Formation energy: calculated and measured

CsCl-type IrGa (Pm-3m)
- calculated, DFT-PBE: -0.372 eV/atom
- calculated, optB88-vdW: -0.35 eV/atom
- calculated, DFT (LDA): -0.409 eV/atom
- calculated, PET-OMat-S (machine-learned potential): -0.379 eV/atom
- calculated, DFT (r2SCAN): -0.431 eV/atom
- lab: -86.6 kJ/mol, or -0.4488 eV/atom (formation enthalpy, 298 K, direct synthesis calorimetry)
- lab: -86.6 kJ/mol, or -0.449 eV per atom (formation enthalpy, give or take 0.019, by direct synthesis calorimetry)

C5H12O4 (I-4)
- calculated, rVV10: -0.534 eV/atom
- calculated, r²SCAN+rVV10: -0.528 eV/atom
- lab: -920.5 kJ/mol, or -0.4543 eV/atom (formation enthalpy, combustion calorimetry)

MnCl2 (R-3m)
- calculated, DFT-PBE: -1.112 eV/atom
- lab: -112 kcal/mol, or -1.619 eV/atom (formation enthalpy, 298 K)
- lab: -482 kJ/mol, or -1.67 eV/atom (formation enthalpy, 298 K)
- lab: -481 kJ/mol, or -1.66 eV/atom (formation enthalpy, trigonal, 298 K)
- lab: -481.4 kJ/mol, or -1.663 eV/atom (formation enthalpy, 298 K, quoted from the National Bureau of Standards tables)

alpha-quartz-type GaAsO4 (P3121)
- calculated, DFT (LDA): -1.777 eV/atom
- calculated, DFT-PBEsol: -1.531 eV/atom
- calculated, hybrid DFT (HSE06): -1.579 eV/atom
- calculated, DFT-PBE: -1.47 eV/atom
- calculated, DFT (r2SCAN): -1.65 eV/atom
- lab: -240.6 kcal/mol, or -1.739 eV/atom (formation enthalpy, 298 K)

H4N2SO2 (Fdd2)
- calculated, r²SCAN+rVV10: -0.628 eV/atom
- lab: -129.3 kcal/mol, or -0.623 eV/atom (formation enthalpy, 298 K)

Mn4Si7 (P-4c2)
- calculated, hybrid DFT (HSE06): 0.094 eV/atom
- calculated, DFT (r2SCAN): -0.24 eV/atom
- calculated, r²SCAN+rVV10: -0.28 eV/atom
- calculated, DFT-PBEsol: -0.525 eV/atom
- lab: -308.5 kJ/mol, or -0.2907 eV/atom (formation enthalpy, 298 K)
- lab: -73.7 kcal/mol, or -0.291 eV/atom (formation enthalpy, tetragonal, 298 K)

double perovskite Cs2NaErCl6
- calculated, r²SCAN+rVV10: -2.543 eV/atom
- lab: -2405 kJ/mol, or -2.493 eV/atom (formation enthalpy, ideal cryolite (elpasolite), cubic, single crystal, 298 K, solution calorimetry with thermochemical cycle)

tetragonal DyOCl
- calculated, DFT-PBE: -3.091 eV/atom
- calculated, r²SCAN+rVV10: -3.556 eV/atom
- calculated, DFT (r2SCAN): -3.467 eV/atom
- lab: -986.2 kJ/mol, or -3.407 eV/atom (formation enthalpy, powder, average of published experimental values)
- lab: -978 kJ/mol, or -3.38 eV/atom (formation enthalpy, 298 K)

K2S2O7 (C2/c)
- calculated, r²SCAN+rVV10: -1.856 eV/atom
- calculated, DFT (r2SCAN): -1.808 eV/atom
- lab: -1986.6 kJ/mol, or -1.8718 eV/atom (formation enthalpy, 298 K)

TlS (I4/mcm)
- calculated, DFT-PBE: -0.211 eV/atom
- lab: -52.72 kJ/mol, or -0.2732 eV/atom (formation enthalpy, 298 K)

wurtzite CdSe (P63mc)
- calculated, HSEsol: -0.729 eV/atom
- calculated, PBE0: -0.77 eV/atom
- calculated, hybrid DFT (HSE06): -0.76 eV/atom
- calculated, DFT-PBE: -0.622 eV/atom
- calculated, DFT-PBEsol: -0.559 eV/atom
- lab: -146.2 kJ/mol, or -0.7576 eV/atom (formation enthalpy, α, 298.15 K, vapour pressure)
- lab: -136 kJ/mol, or -0.705 eV/atom (formation enthalpy, hexagonal)
- lab: -34.6 kcal/mol, or -0.75 eV/atom (formation enthalpy, wurtzite, 298 K)
- lab: -143 kJ/mol, or -0.741 eV/atom (formation enthalpy, 298 K, experimental value quoted from handbooks)

Kurrol's salt KPO3
- calculated, DFT (r2SCAN): -2.45 eV/atom
- lab: -1246 kJ/mol, or -2.583 eV/atom (formation enthalpy, monoclinic)

Cs2PuBr6 (Fm-3m)
- calculated, r²SCAN+U: -1.897 eV/atom
- calculated, r²SCAN+rVV10: -1.885 eV/atom
- lab: -1697.4 kJ/mol, or -1.9547 eV/atom (formation enthalpy, single crystal, 298.15 K)
- lab: -1698 kJ/mol, or -1.955 eV/atom (formation enthalpy, 298.15 K, selected value of the NEA critical review)

Nb5Ga3 (I4/mcm)
- calculated, DFT-PBEsol: -0.37 eV/atom
- calculated, DFT-PBE: -0.336 eV/atom
- calculated, DFT (LDA): -0.374 eV/atom
- calculated, DFT (r2SCAN): -0.411 eV/atom
- calculated, PBE0: -0.475 eV/atom
- lab: -212 kJ/mol, or -0.275 eV per atom (formation enthalpy, give or take 0.018, by direct synthesis calorimetry)
- lab: -212 kJ/mol, or -0.2747 eV/atom (formation enthalpy, powder, high-temperature direct synthesis calorimetry)

LaB6 (Pm-3m)
- calculated, DFT-PBE: -0.561 eV/atom
- calculated, hybrid DFT (HSE06): -0.596 eV/atom
- calculated, DFT (r2SCAN): -0.628 eV/atom
- calculated, DFT-PBEsol: -0.564 eV/atom
- calculated, DFT (LDA): -0.567 eV/atom
- lab: -400.4 kJ/mol, or -0.5928 eV/atom (formation enthalpy, 298 K, solution calorimetry in Pt)
- lab: -400 kJ/mol, or -0.592 eV/atom (formation enthalpy, cubic hexaboride)

MoCl4 (C2/m)
- calculated, vdW-DF: -1.187 eV/atom
- calculated, rVV10: -1.091 eV/atom
- calculated, r²SCAN+rVV10: -1.158 eV/atom
- lab: -504.2 kJ/mol, or -1.045 eV/atom (formation enthalpy, monoclinic, 298 K)